In the lab, Co (Fm-3m) shows a volume of 11.17 Å³/atom (diffraction). According to DFT-PBE, cobalt (Fm3̄m, No. 225) has an atomic volume of 10.8 Å^3/atom.
According to DFT-PBE, MnZnOS (P3m1) has an atomic volume of 16.8 Å^3/atom.
According to HSE06@PBE, ordered W₀.₅Mo₀.₅Se₁.₅Te₀.₅ (P3m1, No. 156) has a computed largest spacing between adjacent energy levels near the Fermi level of 0.991 eV and a computed HOMO-LUMO energy gap ΔEHL of 0.991 eV.
As measured, SiO2 (amorphous) has an ionisation energy of 9.4 eV. According to HSE06@PBE, the (100) surface plane of stishovite (silica) (12.7 Å film) has a VBM depth below vacuum of 9.95 eV.
At the DFT-HSE06 level, Sb substituting for Te (Sb_{Te}) (next to 2 Cd, 1 Mg and 1 Zn) in magnesium cadmium zinc telluride (Mg₂Cd₃ZnTe₆) (C222, No. 21) (8.33% Sb) shows a computed largest spacing between adjacent energy levels near the Fermi level of 1.185 eV, a computed HOMO-LUMO energy gap ΔEHL of 0.144 eV and a maximum local spin moment of 0.258 Bohr magnetons.
In the lab, Mg0.5Zn0.5O (alloy) shows a band gap of 4.5 eV (film). According to DFT-PBE, N substituting for O (N_{O}) (next to 3 Mg and 3 Zn) in ordered Mg₀.₅Zn₀.₅O (R3̄m, No. 166) (1 in 16) has a computed largest spacing between adjacent energy levels near the Fermi level of 1.546 eV and a computed HOMO-LUMO energy gap ΔEHL of 0.000 eV.
Experimentally, bulk MoO3 (Pnma) has a band gap of 2.9 eV (crystalline). At the HSEsol level, a 2D sheet of molybdenum trioxide-II (1 layer) shows a computed electronic band gap of 3.13 eV.
Experimentally, PbS (Fm-3m) has a work function of 4.8 eV. At the DFT-PBEsol level, the (110) surface of galena (PbS) (Fm-3m) (10.4 Å film) shows a work function Φ of 4.27 eV.
At the DFT-PBEsol level, intermetallic MnAu₂ (110) (I4/mmm, No. 139) (4.7 Å film) shows a magnetization M of 1.46 μB per atom.
According to DFT-r2SCAN, a neutral Th-on-Al antisite (Th_{Al}) in intermetallic ThAl₃ (P6₃/mmc, No. 194) (24-atom cell) has a N(E) within ~0.4 eV of EF of 0.517 states/eV per atom.
At the DFT-r2SCAN level, a neutral missing Ir atom (v_{Ir}) in rutile-type iridium oxide (24-atom cell, Ir-rich) shows an energy of formation of 3.93 eV.
At the MACE-MPA-0 (machine-learned potential) level, the (100) surface plane of indium gallium aluminum arsenide (InGaAlAs₃) (Imm2, No. 44) (8.3 Å film) shows a specific surface energy of 0.52 J m⁻².
At the PBE0@PBE level, Al₂Si₂O₇ (001) (C2/c, No. 15) (13.2 Å film) shows an electron affinity χ of 1.13 eV.
According to DFT-PBEsol, B substituting for N (B_{N}) in tungsten mononitride (P6₃mc, No. 186) (1 in 18) has a unit-cell edge length a of 2.912 Å, a unit-cell parameter c of 6.358 Å, a mean dopant–neighbour distance over the 4 closest atoms of 2.367 Å and a change in average atomic volume of 0.679 %.
At the HSE06@PBE level, ordered In₀.₄Ga₀.₂Al₀.₄P (Cm, No. 8) shows a computed electronic band gap of 1.90 eV.
At the DFT-r2SCAN level, tungsten digermanide (100) (I4/mmm, No. 139) (5.0 Å film) (remark: doubtful) shows a N(E) within ~0.2 eV of EF of 0.488 states/eV per atom.
At the PET-OMat-S (machine-learned potential) level, intermetallic Zr₃Ga₂ (P4/mbm, No. 127) shows a ΔHf of -0.55 eV per atom.
According to optB86b-vdW, the (101̄0) surface plane of magnesium tin sulfide (Mg₂SnS₃) (P3̄m1, No. 164) (16.4 Å film) (remark: doubtful: it includes the strain energy of another functional's geometry) has a specific surface energy of 0.93 J m⁻².
In the lab, undoped GeO2 (hexagonal, quartz type, P3121) shows a band gap of 6.6 eV. According to HSE06@PBE, Bi substituting for Ge (Bi_{Ge}) in alpha-quartz germanium dioxide (11.1% Bi) has a computed largest spacing between adjacent energy levels near the Fermi level of 2.198 eV, a computed HOMO-LUMO energy gap ΔEHL of 1.096 eV, a total magnetization of the cell of 1 Bohr magnetons and a maximum local spin moment of 0.141 Bohr magnetons.
According to DFT-PBE, Sb2BiBrI2 (P21) has a ΔHf of -0.23 eV per atom.
According to DFT-PBE, InGaAl2O6 (Cm) has a bulk modulus B0 of 152 GPa.
According to DFT-r2SCAN, the (110) surface of In2BrI (Amm2) (9.8 Å film) has a VBM depth below vacuum of 4.92 eV.
According to DFT-PBEsol, the (110) surface plane of potassium indium sulfide (KInS₂) (I4̄2d, No. 122) (5.1 Å film) has a VBM depth below vacuum of 5.14 eV.
At the PBE+D3(BJ) level, ordered Hg₀.₅Cd₀.₅S (P6₃mc, No. 186) shows a computed largest spacing between adjacent energy levels near the Fermi level of 0.230 eV and a computed HOMO-LUMO energy gap ΔEHL of 0.230 eV.
According to DFT-PBEsol, a neutral In-on-Ga antisite (In_{Ga}) (site 3 of 4) in InGa₂AsSb₂ (Cm, No. 8) (36-atom cell) has a computed HOMO-LUMO energy gap ΔEHL of 0.000 eV.
At the DFT-PBE level, a (100) film of W2MoSi6 (about 12 Å thick ({112} on the underlying tetragonal axes), with Ge for the outermost Si) shows a N(E) within ~0.2 eV of EF of 0.362 states/eV per atom.
At the DFT-PBE level, intermetallic CoAu (110) (P4/mmm, No. 123) (3.9 Å film) shows a mean distance to the closest neighbouring atom of 2.488 Å, a film thickness t from the outermost nuclear positions of 2.272 Å and a separation of the closest pair of atoms of 2.351 Å.
According to DFT-PBE, ordered In₀.₅Al₀.₅P₀.₇₅As₀.₂₅ (Cm, No. 8) has an atomic volume of 24.2 Å^3/atom.
At the DFT-PBEsol level, MoGeSi (010) (Fdd2, No. 43) (11.0 Å film) shows a N(E) within ~0.2 eV of EF of 0.696 states/eV per atom.
In the lab, the (110) surface of GaP (F-43m) shows an electron affinity of 3.45 eV (single crystal, (110) face, cleaved surface, approximate preliminary value, photoemission). According to PBE+D3(BJ), zincblende gallium phosphide (110) (13.5 Å film) has an electron affinity χ of 4.37 eV.
At the PET-OMat-S+D3(BJ) (machine-learned potential) level, BiSb₃Se₂Te₄ (Cm, No. 8) (remark: without LO-TO splitting) shows a highest Γ-point phonon frequency of 175 cm-1.
At the DFT-r2SCAN level, Nb substituting for W (Nb_{W}) in ordered W₀.₅Mo₀.₅N (P3̄m1, No. 164) (1 in 9) shows a N(E) within ~0.4 eV of EF of 0.434 states/eV per atom.